{"formula": "Ge3 Hf1 O8", "sg": "C2/m, monoclinic", "case": "keeping the TiGe3O8 lattice", "xc": "DFT-PBEsol", "CBM effective mass [mₑ]": 0.32}
{"formula": "C1 Nb2 Si1", "sg": "Pmmn, orthorhombic", "case": "pressure: 8 GPa", "xc": "PW91", "DOS near EF (about ±0.2 eV) [states/eV per atom]": 0.539}
{"formula": "Nb1 O8 Ti1 V2", "sg": "C2/m, monoclinic", "case": "biaxial ε∥ = +0.5%, (010) plane", "xc": "DFT-PBE", "mean atomic volume [Å^3/atom]": 10.8}
{"formula": "rock-salt HfN", "sg": "Fm-3m", "xc": "TPSS", "mean atomic volume [Å^3/atom]": 11.6, "experimental value": "volume 11.53 Å³/atom (diffraction)"}
{"formula": "Au3 Cu3 Ge2 Li4", "sg": "Cm, monoclinic", "case": "biaxial ε∥ = +2.4%, (010) plane", "xc": "DFT-PBE", "maximum distance from Ge to its first-shell neighbors [Å]": 2.664, "strain perpendicular to the (010) plane [%]": -1.745}
{"formula": "In3GaSb4", "sg": "P-43m", "xc": "DFT-PBE", "mean atomic volume [Å^3/atom]": 35.3}
{"formula": "Co1 Ni1 Pt2", "sg": "Cmmm, orthorhombic", "xc": "EAM (force field)", "remark": "without LO-TO splitting", "top zone-centre optical mode [cm^-1]": 246}
{"formula": "Cu1 Rh1", "sg": "P-6m2, hexagonal", "xc": "DFT-PBEsol", "crystallographic density Dx [g/cm3]": 10.87, "average distance from each atom to its closest neighbor [Å]": 2.611, "length of lattice vector a [Å]": 2.629, "c-axis lattice parameter [Å]": 4.249, "⟨dNN⟩ (Cu site, 12-fold coordination) [Å]": 2.620}
{"formula": "Mo1 S4 Sn1", "case": "two-dimensional (2D) nanosheet", "xc": "DFT-HSE06", "remark": "doubtful: this k-mesh is coarse for a metal", "electron work function [eV]": 6.09}
{"formula": "WMo2", "sg": "P-3m1", "xc": "DFT-PBE", "remark": "doubtful: it includes the strain energy of another functional's geometry", "heat of formation [eV/atom]": 0.01}
{"formula": "ordered Ga0.6Al0.4P", "sg": "Imm2, orthorhombic", "xc": "DFT-PBE", "remark": "doubtful", "CBM effective mass [mₑ]": 0.36}
{"formula": "ordered Si0.5Ge0.5", "sg": "R-3m, rhombohedral", "xc": "DFT (LDA)", "second-order elastic constant C33 [GPa]": 172.0, "second-order elastic constant C44 [GPa]": 49.52}